DFT-PBEsol predicts that monoclinic InAlSc4N6 (No. 8) has a density of 5.125 g cm⁻³, an average nearest-neighbor distance ⟨d_NN⟩ of 2.149 Å, a cell parameter a of 9.940 Å, a unit-cell edge length b of 4.451 Å, a c-axis lattice parameter of 6.277 Å and a ∠(a, c) of the conventional cell of 108.8 deg.
DFT (r2SCAN) gives Mn2SeSO8 (Amm2) a density of 3.842 g cm⁻³, an average nearest-neighbor distance ⟨d_NN⟩ of 1.650 Å, a cell parameter a of 6.784 Å, a unit-cell edge length b of 5.443 Å, a c-axis lattice parameter of 8.167 Å and an average distance d_avg from S to the 4 nearest atoms of 1.480 Å.
DFT (r2SCAN) predicts that orthorhombic Zr2SrBa3O8 (No. 38) has a density of 5.790 g cm⁻³, an average nearest-neighbor distance ⟨d_NN⟩ of 2.236 Å, a cell parameter a of 5.910 Å, a unit-cell edge length b of 5.910 Å, a c-axis lattice parameter of 13.30 Å and an average distance between each Sr atom and its closest neighbour of 2.575 Å.
DFT-PBEsol predicts that rhombohedral Nb2Zr2SrBa2O12 (No. 166) has a density of 5.671 g cm⁻³, an average nearest-neighbor distance ⟨d_NN⟩ of 2.145 Å, a cell parameter a of 5.788 Å, a c-axis lattice parameter of 27.93 Å, an average distance d_avg from Sr to the 12 nearest atoms of 2.842 Å and an average distance d_avg from Ba to the 12 nearest atoms of 2.881 Å.
DFT-PBE gives orthorhombic Ni5MnCo6Fe4 (No. 69) a density of 8.566 g cm⁻³, an average nearest-neighbor distance ⟨d_NN⟩ of 2.471 Å, a cell parameter a of 6.856 Å, a unit-cell edge length b of 7.178 Å, a c-axis lattice parameter of 14.58 Å and an average distance d_avg from Ni to the 12 nearest atoms of 2.508 Å.
In experiments on Ca2SnO4 (Pbam), a = 5.754, b = 9.702, c = 3.266 Å (diffraction, on the paper's own axes). DFT-PBE gives orthorhombic Ca2SnO4 (dicalcium stannate) (No. 55) a density of 4.623 g cm⁻³, an average nearest-neighbor distance ⟨d_NN⟩ of 2.183 Å, a cell parameter a of 5.803 Å, a unit-cell edge length b of 9.837 Å, a c-axis lattice parameter of 3.308 Å and an average distance d_avg from Sn to the 6 nearest atoms of 2.136 Å.
DFT-PBEsol gives rhombohedral Ga2InAlO6 (No. 146) a density of 6.218 g cm⁻³, an average nearest-neighbor distance ⟨d_NN⟩ of 1.935 Å, a cell parameter a of 5.089 Å, a c-axis lattice parameter of 13.48 Å, an average distance d_avg from In to the 6 nearest atoms of 2.177 Å and an average distance d_avg from Al to the 6 nearest atoms of 1.943 Å.
DFT-PBE predicts that tetragonal Pt9Ni3Fe2Mn2 (No. 139) has a density of 15.74 g cm⁻³, an average nearest-neighbor distance ⟨d_NN⟩ of 2.671 Å, a cell parameter a of 5.493 Å, a c-axis lattice parameter of 15.06 Å, an average distance d_avg from Ni to the 12 nearest atoms of 2.705 Å and an average distance d_avg from Pt to the 12 nearest atoms of 2.723 Å.